Simulation summary

Task: estimate the r2SCAN result for HgPbSSe [P2/m] (at 6 GPa).
Answer: volume 23 Å³/atom

Q: What does r2SCAN give for Cs$_{2}$AuSb [Cmcm, No. 63]?
A: The volume is 43 Å³/atom.

Q: What does PBEsol give for Nb$_{2}$Rh$_{2}$GaBi [I-42d, No. 122]?
A: The volume is 19 Å³/atom.

Q: What does r2SCAN+D3(BJ) give for SiBr$_{3}$At [Pmn2$_{1}$, No. 31]?
A: The volume is 38 Å³/atom.

Task: estimate the PBEsol result for ZrCrPt$_{6}$ [P4/mmm, No. 123].
Answer: volume 15 Å³/atom

Q: What does r2SCAN+D3(BJ) give for C10H6F6N2O2 [P-1] (at 6 GPa)?
A: The volume is 8 Å³/atom.
When C10H6F6N2O2 (P-1) at ambient pressure is measured, the volume is 10.64 Å³/atom (294 K, diffraction).

Task: estimate the r2SCAN result for VGaO$_{3}$ [P6$_{3}$/mmc, No. 194].
Answer: volume 10 Å³/atom

Task: estimate the MACE-MPA-0 (machine-learned potential) result for cubic titanium trialuminide (biaxial ε$_{∥}$ = -0.75%, (001) plane).
Answer: volume 15 Å³/atom

Task: estimate the HSE06 result for Gd$_{2}$Rh$_{3}$Al [R-3m, No. 166] (P = 7.5 GPa).
Answer: volume 17 Å³/atom

Q: What does PET-OMat-S (machine-learned potential) give for InGeP [R3m, No. 160]?
A: The volume is 24 Å³/atom.

Q: What does PBEsol give for GaAl5B2N8 [P3m1]?
A: The volume is 9 Å³/atom.

Q: What does rVV10 give for ordered Sn$_{0.5}$Ge$_{0.5}$S [P4/mmm, No. 123]?
A: The volume is 23 Å³/atom.